Simulation summary

Within DFT-r2SCAN, a (1 1 0)-oriented surface of Pt2 Rh1 [No. 71] is found to have a workfunction of 5.5 eV. Al1 Ca2 Cl1 O3 [No. 129] was studied in a hybrid's calculation of manganese's light (HSE06 ΔSCF on r2SCAN+U's structure, scaled to measurement), where its Mn²⁺ emission energy equals 1.704 eV. A (1 0 1)-oriented surface of Al1 Au1 Ti2 [No. 139] was studied in DFT-r2SCAN, where its γ_surf equals 2.0 J m-2. Cr3 Nb5 Se20 [No. 6] was studied in r2SCAN+rVV10, where its density equals 5.93 g/cm3, its formation energy ΔEcp relative to the most competing phases equals 11 meV per atom, its E_coh per atom equals 4.33 eV per atom and its total DOS at the Fermi energy equals 0.20 per eV per atom. Mn1 Na2 O8 S2 [No. 15] was studied in r2SCAN+U, where its ΔEf equals -2.0 eV per atom. Experiment gives Mn1 Na2 O8 S2 (phase not stated) a formation enthalpy of -585.5 kcal/mol (298 K). Within DFT-PBEsol, inverse Heusler Fe2CoSi [F-43m] is found to have a density of 7.79 g/cm3, a formation energy ΔEcp relative to the most competing phases of -6 meV per atom and a total DOS at the Fermi energy of 0.38 per eV per atom. Within a calculation of effective masses (r2SCAN on HSE06's structure, without spin-orbit coupling), Hf1 N4 Zr2 [No. 62] is found to have an avg. mh* of 0.85 mₑ, a lowest hole effective mass in any crystal direction of 0.60 mₑ, a highest hole effective mass in any crystal direction of 1.82 mₑ, a m*_DOS,h of 0.84 mₑ, a separation ΔE between the top valence band and the next lower band at the hole band edge of 0.36 eV and a minimum VB1–VB2 splitting over states near the VBM of 0.20 eV. Within DFT-HSE06, B3 BeTe is found to have a Nv*K* for holes (HSE06) of 2.2, a smallest eigenvalue of the HSE06 hole effective mass tensor of 0.38 mₑ, a maximum effective mass of holes over all directions with the HSE06 hybrid functional of 0.38 mₑ, a smallest HSE06-calculated vertical energy distance from the hole band to the next band near the VB edge of 0.00 eV, an assured hole Fermi surface complexity factor (HSE06) of 2.2 and an assured HSE06 hole DOS effective mass of 0.64 mₑ. La4 O1 Zn2 [No. 139] was studied in DFT-r2SCAN, where its ΔEf equals -1.0 eV per atom. Within DFT-r2SCAN, Ca1 Cu6 Ge2 [No. 123] is found to have a shear modulus of 45 GPa and an elastic modulus of 119 GPa. Within r2SCAN+rVV10, Ca6 Ga1 N5 [No. 193] is found to have an elongation of the equilibrium morphology of 1, a particle flatness (Wulff model) of 1.135, a weighted surface energy γ̄ (Wulff shape) of 0.97 J m-2, a ΔEf (5 nm particle) of -0.883 eV per atom and an ECS sphericity of 0.90. SrCaSn [Pnma] (start: r²SCAN) was studied in GW (G₀W₀@r2SCAN), where its computed band gap equals 0.8 eV. Cu2 Li1 S4 Sb1 [No. 121] (gap: HSE06, wavelength: 589, thickness: 500) was studied in r2SCAN with independent particles and HSE06's gap, where absorption reaches 1 per μm, where its photon energy at α = 1 × 10⁴ cm⁻¹ equals 1.27 eV. Within HSE06+D3, Rb2HgSnTe4 [I-42m] is found to have a magnetic moment per atom of 0.0 μB/atom. Within the study of a defect (r2SCAN+rVV10, against HSE06's band edges), lithium at an interstitial site in Ag2 Ge1 S1 Te2 [No. 36] is found to have a formation energy of the defect with the Fermi level at mid-gap, under growth conditions that favour it of 0.88 eV and a ΔEf of the interstitial (EF at mid-gap, μ of the pure element) of -1.34 eV. Within DFT-r2SCAN, Zr₂InC MAX phase is found to have a surface energy for the energetically favored orientation and termination of 1.25 J m-2 and a WF of the most easily formed facet in its most stable termination of 4.25 eV. Within DFT-r2SCAN, N5 Ti4 [No. 87] is found to have a density of 4.74 g/cm3, a formation energy ΔEcp relative to the most competing phases of 43 meV per atom, an E_coh per atom of 6.47 eV per atom and a total DOS at the Fermi energy of 0.22 per eV per atom. Cu2 S1 Se3 Sn1 Zn1 [No. 1] was studied in DFT-HSE06, where its computed band gap equals 0.9 eV. Measurements on Cu2ZnSn(S0.25Se0.75)4 (alloy, kesterite, I-4) find an optical gap of 1.1 eV (film, solar cell absorber, S/(S+Se) ratio by EDS, external quantum efficiency). Within r2SCAN+rVV10, Cl3 Tl1 V1 [No. 194] is found to have a ΔEf of -1.6 eV per atom. Within DFT-r2SCAN, A15 W₃Si is found to have a density of 16.24 g/cm3, a formation energy ΔEcp relative to the most competing phases of 66 meV per atom, an E_coh per atom of 7.20 eV per atom and a total DOS at the Fermi energy of 0.38 per eV per atom. As measured, W3Si (Pm-3n) has a density of 16.2 g/cm³ (X-ray). A (1 1 3)-oriented surface of Ga8 Pd1 Sc2 [No. 123] was studied in DFT-r2SCAN, where its γ_surf equals 0.9 J m-2. Within DFT-PBEsol, Ga1 Ni24 O72 Sr23 [No. 1] is found to have a density of 5.41 g/cm3 and a formation energy ΔEcp relative to the most competing phases of 29 meV per atom. Within DFT-r2SCAN, Pd8Bi2Sb [C2/m] is found to have a density of 12.00 g/cm3, a formation energy ΔEcp relative to the most competing phases of 28 meV per atom, an E_coh per atom of 3.92 eV per atom and a total DOS at the Fermi energy of 0.42 per eV per atom. A (0 1 0)-oriented surface of Mo1 Nb3 O8 [No. 8] was studied in r2SCAN+U+rVV10 (remark: may be polar), where its γ_surf equals 1.0 J m-2.